{"formula": "Co2Ga3", "sg": "P-3m1", "xc": "r2SCAN", "formation energy per atom [eV per atom]": -0.16}
{"formula": "Cr1 Mg1 O4", "sg": "#63", "xc": "r2SCAN", "formation energy per atom [eV per atom]": -2.28, "measured": "Cr1 Mg1 O4 (phase not stated): formation enthalpy = -1342.8 kJ/mol (298 K)"}
{"formula": "Al1 Fe3 Sc2", "sg": "#194", "xc": "r2SCAN", "formation energy per atom [eV per atom]": -0.26}
{"formula": "La8Ge5Te", "sg": "I-4", "xc": "r2SCAN", "formation energy per atom [eV per atom]": -1.07}
{"formula": "O5 Sr2 Tl2", "sg": "#46", "xc": "r2SCAN", "formation energy per atom [eV per atom]": -1.78}
{"formula": "Ba2 Ca1 I6", "sg": "#14", "xc": "r2SCAN", "formation energy per atom [eV per atom]": -2.01}
{"formula": "Bi1 In2 Pt9", "sg": "#123", "xc": "r2SCAN", "formation energy per atom [eV per atom]": -0.32}
{"formula": "Pt2ThO6", "sg": "P-31m", "case": "no spin", "xc": "r2SCAN", "formation energy per atom [eV per atom]": -1.76}
{"formula": "Ga6 Ni4 Y1", "sg": "#187", "xc": "r2SCAN", "formation energy per atom [eV per atom]": -0.47}
{"formula": "Al2 Ca1 O4", "sg": "#182", "xc": "r2SCAN", "formation energy per atom [eV per atom]": -3.20, "measured": "Al2 Ca1 O4 (P21/c): formation enthalpy = -2327 kJ/mol (298 K)"}
{"formula": "Hf3 Li5 Se8", "sg": "#166", "xc": "r2SCAN+rVV10", "formation energy per atom [eV per atom]": -1.50}
{"formula": "Fe11 Ga13 O32", "sg": "#2", "xc": "r2SCAN+U", "formation energy per atom [eV per atom]": -1.91}
{"formula": "Ni2 O7 V2", "sg": "#14", "xc": "r2SCAN+U", "formation energy per atom [eV per atom]": -1.99}
{"formula": "Ba8 Bi4 O17", "sg": "#8", "xc": "r2SCAN+rVV10", "formation energy per atom [eV per atom]": -2.25}
{"formula": "C2 Nb2 V1", "sg": "#166", "xc": "r2SCAN", "formation energy per atom [eV per atom]": -0.56}
{"formula": "τ-Ni21B6Sb2", "xc": "r2SCAN", "formation energy per atom [eV per atom]": -0.24}
{"formula": "Sn1 Tl4", "sg": "#166", "xc": "r2SCAN+rVV10", "formation energy per atom [eV per atom]": 0.04}
{"formula": "Ca3AsN", "sg": "Pm-3m", "xc": "r2SCAN", "formation energy per atom [eV per atom]": -1.29}
{"formula": "BaIn6", "sg": "P4/nbm", "xc": "r2SCAN", "formation energy per atom [eV per atom]": -0.34}
{"formula": "Al3 Ir4 Zn1", "sg": "#47", "xc": "r2SCAN", "formation energy per atom [eV per atom]": -0.88}
{"formula": "spinel CdAl2O4", "xc": "r2SCAN", "formation energy per atom [eV per atom]": -2.69, "measured": "formation enthalpy = -1917 kJ/mol (298 K, Kubaschewski's thermochemical tables)"}
{"formula": "Ge1 N3 P1", "sg": "#9", "xc": "r2SCAN", "formation energy per atom [eV per atom]": -0.27}
{"formula": "Ni2FeO2(BO3)", "sg": "Pbam", "xc": "r2SCAN+U", "formation energy per atom [eV per atom]": -1.80}
{"formula": "CeMo6S8", "sg": "R-3", "xc": "r2SCAN+rVV10", "formation energy per atom [eV per atom]": -1.10}
{"formula": "Bi2WO6", "sg": "Cmce", "xc": "r2SCAN+U", "formation energy per atom [eV per atom]": -1.81, "measured": "Bi2WO6 (Pca21): formation enthalpy = -1.659 eV/atom (oxide-melt solution calorimetry)"}
{"formula": "CoInGe", "sg": "Pnma", "xc": "r2SCAN", "formation energy per atom [eV per atom]": 0.05}
{"formula": "Tm4Mn4Sn7", "sg": "I4/mmm", "xc": "r2SCAN", "formation energy per atom [eV per atom]": -0.49}
{"formula": "Al1 Ta1 V1", "sg": "#74", "xc": "r2SCAN", "formation energy per atom [eV per atom]": -0.25}
{"formula": "spinel CoFe2O4", "sg": "#227", "xc": "HSE06", "formation energy per atom [eV per atom]": -1.71, "measured": "formation enthalpy = -1089 kJ/mol (298 K)"}
{"formula": "Ge1 Hf1 V1", "sg": "#139", "xc": "PBEsol", "formation energy per atom [eV per atom]": -0.67}
{"formula": "YGa2", "sg": "P6/mmm", "xc": "r2SCAN", "formation energy per atom [eV per atom]": -0.77, "measured": "formation enthalpy = -204 kJ/mol, or -0.706 eV per atom (give or take 0.024, by direct synthesis calorimetry)"}
{"formula": "Fe3 Ga3 Mn2", "sg": "#12", "xc": "r2SCAN", "formation energy per atom [eV per atom]": -0.03}